Computed values

an estimate of Ce³⁺'s light (PBEsol ΔSCF and a learned potential's force constants, scaled to measurement) gives Cs2NaLuF6 in Fm-3m an estimated E_em (Ce³⁺, 5d→4f) of 3.90 eV.